rhombohedral Ga4AlN2P3(11-20) slab (space group R3m, No. 160), 7.2 Å film; SCAN+rVV10; E_vac − E_CBM: 4.28 eV
hexagonal Hf5Ge3 (space group P63/mcm, No. 193), W_Ge, 1 in 12; PBEsol; average DOS within approximately ±0.4 eV of the Fermi level: 0.572 states/eV per atom
tetragonal AgCu2SbSe4 (space group I-42m, No. 121), Bi_Sb, 1 in 4; r2SCAN+rVV10; average DOS within approximately ±0.4 eV of the Fermi level: 0.343 states/eV per atom
SrCuZnGe2, (100) surface slab, about 9 Å thick (on the ordered crystal's own axes); PBEsol; theoretical E_g: 0.00 eV
Ta (space group Im-3m), Y substituting for Ta, 1.85% Y; r2SCAN+SOC; average DOS within approximately ±0.4 eV of the Fermi level: 1.302 states/eV per atom
stannite copper cadmium tin selenide; HSE06 (remark: doubtful); theoretical maximum gap around the Fermi energy: 0.681 eV; vs experiment: band gap 0.89 eV
orthorhombic VAlF5(001) slab (space group Immm, No. 71), 11.3 Å film; r2SCAN+D3(BJ)-ATM; magnetic moment per atom: 0.43 Bohr magnetons per atom
triclinic GaPb7S4Te4 (space group P1, No. 1), far pair; r2SCAN; theoretical gap between the highest occupied and lowest unoccupied levels: 0.000 eV
tetragonal Ba3InSe4Cl (space group I4/mcm, No. 140), V_Ba^0 (14-fold site), 36-atom cell, from the pure elements; r2SCAN; ΔE_f: 7.72 eV
cubic PdAuIn2(110) slab (space group Fm-3m, No. 225), 11.7 Å film; TM (remark: doubtful: it includes the strain energy of another functional's geometry); surface energy: 0.92 J/m^2
triclinic SrCaAg2O4 (space group P-1, No. 2); HLE17 (remark: doubtful); hole effective mass (harmonic mean over directions): 0.796 m_e
triclinic InGa3Al2As6 (space group P1, No. 1), V_As^0 (site 6 of 6), 24-atom cell, from the pure elements; PBEsol; ΔE_f: 3.28 eV
tetragonal KCeSe4(100) slab (space group P4/nbm, No. 125), 6.3 Å film; PET-OMat-S (machine-learned potential); surface energy: 0.41 J/m^2
MgYPdAu (space group F-43m); PBEsol (remark: without LO-TO splitting); highest phonon wavenumber at q = 0 (without LO–TO splitting): 226 cm⁻¹
LiAlH4 (space group I41/a), (001) surface, 7.8 Å film; PBEsol; IP: 6.42 eV
Fe3PdPtNi2 (space group P-1); EAM (force field); volume: 12.1 Å³ per atom
tetragonal Rb2AsOF5(100) slab (space group I4mm, No. 107), 5.9 Å film; r2SCAN; surface energy: 0.18 J/m^2
tetragonal YCu4Al2 (space group I4/mmm, No. 139); r2SCAN+SOC (remark: doubtful: it includes the strain energy of another functional's geometry); ΔE_f: -0.37 eV per atom
monoclinic V3RuCN (space group C2, No. 5); rev-vdW-DF2 (remark: doubtful: the average over energy may be far from the value at the Fermi level itself, and can even change the other way); average DOS within approximately ±0.4 eV of the Fermi level: 0.688 states/eV per atom
tetragonal CdHg4S2Se3(100) slab (space group I-4m2, No. 119), 4.3 Å film; TASK; IP: 5.56 eV
trigonal Cd2SnS2Se(11-20) slab (space group P3m1, No. 156), 9.9 Å film; SOGGA; theoretical E_g: 0.30 eV
monoclinic Ti3Pd7 (space group C2/m, No. 12); BEEF-vdW; theoretical E_g: 0.00 eV
cubic NbVW2 (space group F-43m, No. 216); PBEsol; average DOS within approximately ±0.4 eV of the Fermi level: 0.830 states/eV per atom
cubic Nb2MoRu (space group Fm-3m, No. 225), Fe_Mo, 1 in 8; PBEsol; substitution energy E_sub: 0.44 eV
orthorhombic Ru2Co3Ni9Zn2 (space group Fmm2, No. 42); r2SCAN (remark: doubtful: it includes the strain energy of another functional's geometry); excess enthalpy over a mechanical mixture of P4/mmm RuNi6Zn and P4/mmm RuCo6Zn: -17.37 meV atom⁻¹
monoclinic Ti2TaNbSe8 (space group Cm, No. 8); HSE06 (remark: doubtful: it includes the strain energy of another functional's geometry); excess enthalpy over a mechanical mixture of C2/m TiNbSe4 and C2/m TiTaSe4: -0.976 meV atom⁻¹
tetragonal HfAg4 (space group I4/mmm, No. 139); r2SCAN; average DOS within approximately ±0.4 eV of the Fermi level: 0.521 states/eV per atom
BaAgSbSe3 (space group P21/m); r2SCAN (remark: without LO-TO splitting); highest phonon wavenumber at q = 0 (without LO–TO splitting): 170 cm⁻¹
Sc2Zr3N4 (space group P-3m1), In substituting for Sc, 1 in 8; HSE06; average DOS within approximately ±0.4 eV of the Fermi level: 0.243 states/eV per atom
orthorhombic Ni2Zr2Ge3(110) slab (space group Cmcm, No. 63), 7.6 Å film; HISS (remark: doubtful: it includes the strain energy of another functional's geometry); surface energy: 2.03 J/m^2
tetragonal CrNi5(110) slab (space group P4/mmm, No. 123), 6.9 Å film; TM (remark: doubtful); WF: 4.88 eV
trigonal Ge7SiC4 (space group P3m1, No. 156), V_C^0 (site 4 of 4), 36-atom cell, from the pure elements; PBEsol; ΔE_f: 0.44 eV